## Ni₄ZnIn [#12]
r²SCAN results
volume per atom: 12.3 Å³ per atom

## Au₂InBi [#6]
r²SCAN results
computed bandgap: 0.00 eV

## Zr₂Nb [#129]
r²SCAN results
reflectivity (450 nm): 52 %
reflectivity (550 nm): 51 %
reflectivity (633 nm): 61 %
reflectivity (650 nm): 62 %

## monoclinic FeNbO4 [P2/c]
r2SCAN+U results
m*_DOS (electrons): 14 m_e
effective density of states in the conduction band at room temperature: 1.3e+21 cm⁻³
energy difference from the first conduction band to the next with the same spin: 0.00 eV
hole effective mass: 2.4 m_e
density of states effective mass of holes: 4.2 m_e
valence band effective density of states N_v at room temperature: 2.2e+20 cm⁻³

## TaBr5 [C2/m]
r2SCAN+rVV10 results
volume per atom: 30.8 Å³ per atom
experiment: volume = 31.43 Å³/atom (293 K, diffraction)

## Sn6P2Se3S [C2/m]
r2SCAN+rVV10 results
occupied Se 4p band center relative to the Fermi level: -3.44 eV
sulfur 3p occupation number per atom: 4.6
occupied S 3p band center relative to the Fermi level: -3.77 eV

## Pt3Cu4 [Imm2]
r²SCAN results
total DOS at the Fermi energy calculated with SOC: 0.58 per eV per atom
cohesive energy per atom with spin-orbit coupling (SOC): 4.53 eV atom⁻¹

## LaPdZn₃ [#63]
r²SCAN results
abs. cross section per particle volume (small sphere in water, 400–700 nm): 23 μm²/μm³
abs. cross section per particle volume (small sphere in water, 700–1350 nm): 4.1 μm²/μm³

## LaPdAuGe₂ [#119]
r²SCAN results
bulk modulus B_0: 108 GPa

## NaMgCrCl6 [P-31c]
r2SCAN+U shifted to the HSE06 gap results
threshold energy for direct absorption of 1 per micrometer: 4.14 eV
computed absorption edge offset above E_g: 0.05 eV
threshold energy for direct absorption of 10 per micrometer: 4.37 eV
direct absorption coefficient at 589 nm: 0.00 per μm
theoretical maximum power conversion efficiency of a 0.5 μm thick solar cell from direct absorption: 0.0 %

## YNi3Be2 [P6/mmm]
r²SCAN results
Y 4d contribution to N(E_F) in states per eV per Y atom: 0.48
Ni 3d contribution to N(E_F) in states per eV per Ni atom: 0.37

## LaZrSn [#129]
r²SCAN results
average interband ε₂ between 800 and 2500 nm: 18

## MgCrO₄ [#63]
r2SCAN shifted to the HSE06 gap results
threshold energy for direct absorption of 1 per micrometer: 3.88 eV
computed absorption edge offset above E_g: 0.10 eV
threshold energy for direct absorption of 10 per micrometer: 4.12 eV
direct absorption coefficient at 589 nm: 0.00 per μm
theoretical maximum power conversion efficiency of a 0.5 μm thick solar cell from direct absorption: 0.1 %

## MgMoF₆ [#12]
r2SCAN+U+rVV10 results
band gap pressure coefficient: -4.3 meV/GPa
computed band gap volume deformation potential: 0.17 eV
computed direct band gap deformation potential ∂E_g,dir/∂ln V: 0.07 eV
logarithmic volume derivative of the magnetic moment: 0.03
bulk modulus (K): 38.5 GPa

## Ti₄N₃S [#194]
r²SCAN results
mean Bader basin volume V_Bader of Ti: 8.2 Å3
mean Bader basin volume V_Bader of N: 11.6 Å3
mean Bader basin volume V_Bader of S: 18.0 Å3

## Rh4Ir2Pd [R-3m]
r²SCAN results
ε_2^inter(0.5 eV): 258
ε_2^inter(0.75 eV): 107
ε_2^inter(1 eV): 64
ε_2^inter(1.25 eV): 50
ε_2^inter(1.5 eV): 39
ε_2^inter(2 eV): 31